Simulation summary

| Crystal | Space group | Case | experiment | Theory | Remark | Result |
|---|---|---|---|---|---|---|
| RuCoAl2 | Fm-3m | (110) surface, 6.2 Å film | - | DFT-PBEsol | - | surface energy σ 2.5 J/m² |
| Cu3SbSe4 | I-42m | - | formation enthalpy -178.6 kJ/mol (powder, 298 K, EMF) | DFT-PBE | - | formation energy per atom -0.2 eV per atom |
| TiPt₇Si₈ | Pm, #6 | - | - | DFT-r2SCAN | - | electronic density of states near the Fermi level (within about 0.4 eV) 0.347 states/eV per atom |
| Al₂AsN(010) | Cm, #8 | slab thickness = 8.9 Å | - | DFT-PBEsol | - | EA 3.9 eV |
| Ti2SiGe | Cmmm | (010) surface, 8.6 Å film | - | DFT-PBE | - | work function Φ 3.7 eV |
| GaAl₃Sb₃As | Amm2, #38 | - | - | PET-OMat-S (machine-learned potential) | - | bulk modulus 51 GPa |
| ZrTi2O | Cmmm | W substituting for Zr (14-fold site), 12.5% W | - | DFT-PBE | - | electronic density of states near the Fermi level (within about 0.4 eV) 0.797 states/eV per atom |
| A15 Nb₃Pb | - | - | band gap 0 eV (A15, a metal, no gap) | DFT-PBE | - | calculated band gap Eg 0.0 eV |
| In2NP | P3m1 | (11-20) surface, 3.9 Å film | - | DFT-PBE | - | VBM depth below vacuum 5.3 eV |
| In2Ga2S3Se | Pm | - | - | DFT-PBEsol | - | mean bond length at the Ga site for 4-fold coordination 2.432 angstrom |
| gudmundite (FeSbS) | - | - | a = 6.049, b = 5.934, c = 6.051 Å (single crystal, single-crystal X-ray diffraction, on the paper's own axes), density 6.72 g/cm³ (gudmundite, mineral, specific gravity) | DFT-PBEsol | - | a-axis lattice constant 5.975 angstrom; b 5.843 angstrom; unit cell dimension c 5.960 angstrom; density ρ 7.261 g/cm^3; average nearest-neighbor distance 2.293 angstrom; β (conventional cell) 112.8 deg |
| Sn₂Ge₂TeSe₃ | Pm, #6 | - | - | rev-vdW-DF2 | - | density ρ 5.851 g/cm^3; average nearest-neighbor distance 2.710 angstrom; a-axis lattice constant 4.486 angstrom; b 4.113 angstrom; unit cell dimension c 11.49 angstrom; β (conventional cell) 90.02 deg |
| ZnGeN₂ | R-3m, #166 | neutral vacancy on the germanium sublattice, 28-atom simulation cell | undoped ZnGeN2 (Pna21): band gap 3.2 eV | WC | doubtful: the moment doesn't fit the electron count, so bands are partly filled on this k-mesh | calculated largest energy gap near the Fermi level 1.383 eV; calculated HOMO-LUMO gap 0.000 eV |
| Ti₂AlC MAX phase(11-20) | P6₃/mmc, #194 | slab thickness = 7.6 Å | - | DFT-PBEsol | - | surface energy σ 2.7 J/m² |
| InGa₅As₆ | Pmm2, #25 | - | - | DFT-PBEsol | - | a-axis lattice constant 4.067 angstrom; b 12.23 angstrom; unit cell dimension c 5.744 angstrom |
| HfSnS4 | Imma | (110) surface, 7.8 Å film | - | DFT-PBE | - | EA 5.4 eV |